Crystal  Symmetry  Case  Theory  Remark  Computed band gap [eV]  expt.
HfSe₁₂Sn₅  No. 5  -  PBE0  doubtful: it relaxed to a cell whose proportions differ from the given one's by over 8%  2.76  -
AuPS2  Pm  +1% biaxial strain in the (100) plane  r2SCAN+D3(BJ)  -  0.79  -
BeS₂Zn  No. 31  -  GLLB-SC  -  4.74  -
HfPd₃Zn₂  No. 123  -  r2SCAN+D3(BJ)  -  0.00  -
AlF₆Sc  No. 225  -  DD-RSH-CAM  -  14.75  -
AlGaI₈Li₂  No. 5  under uniaxial strain of +1.5% in the [001] direction  MVS  -  3.73  -
BLi₂S₄Sc  No. 82  in the unit cell of Li₂AlBS₄  rSCAN  -  2.70  -
Ba2MgCdZn2Se6  C2/m  +1.6% biaxial strain in the (010) plane  HSE06  -  2.79  -
Ca₃PbSn₂Te₆  No. 12  -  HSE06  -  0.75  -
AlAs₃BGa  No. 156  (0001) biaxial strain, ε = -3%  HSE06  -  1.10  -
SrCu  R-3m  -2% uniaxial strain along [0001]  HSE06  -  0.00  -
BIn₂P₃  No. 119  (001) biaxial strain, ε = -1.5%  HSE06  -  1.07  -
F₃Ni  No. 221  -  MS1  -  0.00  -
At₂CsKSe₆  No. 146  -  PBE0  -  2.86  -
CsIO₃  No. 31  -  evGW0@r2SCAN  -  4.70  CsIO3 (R3m): band gap = 4.2 eV (powder)
Te₃Ti  No. 11  -  vdW-DF3-opt1  -  0.00  -
Cu₄P₂Sr  No. 166  -  r2SCAN+SOC  -  0.00  -
alpha-PbO2-type GeO2  Pbcn  -  revM06  -  6.41  GeO2 (rutile, P42/mnm): optical gap = 5.35 eV (direct-allowed transition)
Al3Ga2PAs4  Imm2  -  PBEsol  -  1.30  -
chalcopyrite MgSiP2  I-42d  +1.5% shear strain between [100] and [001]  WC  -  1.25  unstrained MgSiP2 (chalcopyrite, I-42d): band gap = 2.34 eV (UV-vis-NIR transmittance)
LuInSe2  R3m  -1% biaxial strain in the (0001) plane  OFR2  -  0.61  -
B₂PSb  No. 160  -  revTPSS  -  0.20  -
Ca₂InPd₂  No. 71  in the unit cell of Ca₂Pd₂Ag  HSE06  -  0.00  -
Ga2S2Te  Cc  -3% uniaxial strain along [100]  r2SCAN+SOC  -  2.07  -